C14H14N4O4 (P-1) (biaxially strained by +3% in the (100) plane) was studied in r²SCAN+D3(BJ), where its mean atomic volume equals 9.4 Å3/atom. In experiments on unstrained C14H14N4O4 (P-1), the volume is 9.93 Å³/atom (298 K, diffraction).

Within HSE06, CuSbTe3 (Cmc21) is found to have a mean atomic volume of 31.3 Å3/atom.

SbTa5 (P-62m) was studied in r2SCAN, where its mean atomic volume equals 18.7 Å3/atom.

AsLa8P3Sb4 (I4/mmm) was studied in r2SCAN, where its mean atomic volume equals 32.0 Å3/atom.

Within HSE06, CaBi2TiO6 (R3) (at 8 GPa) is found to have a mean atomic volume of 13.0 Å3/atom.

In3AlO6 (R3) (at 9 GPa) was studied in PET-OMAD-S+D3(BJ) (machine-learned potential), where its mean atomic volume equals 10.9 Å3/atom.

CaLa2O6Rh (R-3) (biaxially strained by -1.5% in the (0001) plane) was studied in PET-OMat-S (machine-learned potential), where its mean atomic volume equals 13.8 Å3/atom.

SrMoNO2 (P4/mmm) was studied in PET-OMAD-S (machine-learned potential), where its mean atomic volume equals 12.3 Å3/atom.